Simulation summary

r²SCAN+rVV10 gives IrPSe (Pmn21) a formation energy from the elements of -0.7 eV atom⁻¹.
r²SCAN gives BaGe3 (P63/mmc) a magnetic moment per atom of 0.0 μB per atom.
r²SCAN+rVV10 predicts that Ag2BaSiTe4 (I-42m) has a volumetric mass density of 5.88 g/cm³, a formation energy with respect to competing phases of 16 meV/atom and an E_coh of 3.54 eV atom⁻¹.
r²SCAN+rVV10 gives Tl4Sn3Se5 (P1) a volumetric mass density of 7.10 g/cm³, a formation energy with respect to competing phases of 26 meV/atom and an E_coh of 3.20 eV atom⁻¹.
r²SCAN gives Mg9Se8I2 (P-3m1) a static relative permittivity of 12.
a learned potential, Reuss's bound at 300 K, on a structure that the potential relaxed and DFT didn't predicts that Re3C (P63/mmc) has a Reuss bulk modulus at room temperature from a machine-learning interatomic potential of 376.8 GPa.
r²SCAN gives indium antimonate (P2/c) a formation energy from the elements of -1.7 eV atom⁻¹.
HSE gives cadmium iodide (R-3m) a theoretical band gap Eg of 3.3 eV. Measurements on CdI2 (phase not stated) find a band gap of 3.5 eV.
r²SCAN, from the Fermi surface predicts that TaRu2B2 (P31) has a ⟨ħω_p⟩ of 1.81 eV.
r²SCAN gives CaTi2N2 (I4/mmm) a formation energy from the elements of -0.9 eV atom⁻¹.
r²SCAN gives KMgBS3 (P213) a volumetric mass density of 1.96 g/cm³, a formation energy with respect to competing phases of 41 meV/atom and an E_coh of 4.13 eV atom⁻¹.
HSE06+D3 gives AgScP2S6 (P-31c) a theoretical smallest direct band-gap energy Eg,dir of 2.98 eV, a volumetric mass density of 3.35 g/cm³ and a formation energy with respect to competing phases of -38 meV/atom.
TASK predicts that strontium thiocyanate (C2/c) has a theoretical Eg^dir − Eg (TASK) of 0.02 eV.
phonons alone in PBEsol, at 300 K predicts that YPdGa2 (Cmcm) has an electron MFP at room temperature of 7.2 nm.
r²SCAN gives CsLaGeTe4 (P21) a volumetric mass density of 4.99 g/cm³, a formation energy with respect to competing phases of -15 meV/atom and an E_coh of 3.59 eV atom⁻¹.
r²SCAN gives Ti3B4Sb (P-6m2) a ρ(300 K) of 20 μΩ cm.
HSE gives Rb5Lu3F14 (P4/mnc) a theoretical smallest direct band-gap energy Eg,dir of 8.22 eV.
r²SCAN+rVV10 predicts that YSc2Se3Cl3 (P-1) has an atomic volume of 26 Å^3/atom.
GGA-PBEsol gives PtAl5 (I4/mcm) an e-ph-limited resistivity at room temperature, minimised over current direction of 7.92 μΩ cm, a maximum-to-minimum directional resistivity ratio of 3.47, an electron-phonon resistivity at 77 K in the Ziman approximation of 1.76 μΩ cm, a temperature coefficient of the phonon-limited resistivity at room temperature of 0.39 % per K, a Drude relaxation time at room temperature of 18.2 fs and a DFT-PBEsol intraband plasma frequency of 4.22 eV.
HSE predicts that Sr(HF2)2 (P4/mmm) has a theoretical smallest direct band-gap energy Eg,dir of 9.57 eV.
Boltzmann equation in PET-MAD, on a structure that the potential relaxed and DFT didn't gives tolovkite (IrSbS) (P213) (temperature: 300) an average lattice thermal conductivity at room temperature from the Boltzmann transport equation with a machine-learned potential of 23.06 W/m·K, a κL along the highest-κL direction (BTE, MLIP, 300 K) of 23.06 W/m·K, a smallest eigenvalue of κ_lat (ML potential, phonon BTE, T = 300 K) of 23.06 W/m·K, a κL anisotropy (max/min) at room temperature from the phonon BTE with an ML potential of 1.00, an average isotopically pure lattice thermal conductivity at room temperature (BTE, machine-learning potential) of 23.43 W/m·K and a MLIP-BTE average phonon linewidth normalized by frequency at room temperature of 0.3 %.
r²SCAN+rVV10 predicts that thortveitite (scandium disilicate) has a magnetic moment per atom of 0.0 μB per atom.
r²SCAN predicts that Ti2AlN MAX phase has a phonon-limited resistivity at room temperature along the most conductive direction (r2SCAN) of 16.02 μΩ cm, a resistivity ratio of the least conductive to the most conductive direction at the r2SCAN level of 1.49, a ρph(77 K) from Ziman's formula with r2SCAN of 0.96 μΩ cm, a temperature coefficient of resistivity (TCR) due to electron-phonon scattering at room temperature, calculated with r2SCAN of 0.46 % per K, a Drude relaxation time at room temperature of 17.5 fs and a Drude plasma frequency calculated with r2SCAN of 3.94 eV.
HSE gives BGGSe (P1) a theoretical band gap Eg of 2.9 eV. In the lab, BaGa2GeSe6 (alloy, R3) shows a band gap of 2.22 eV.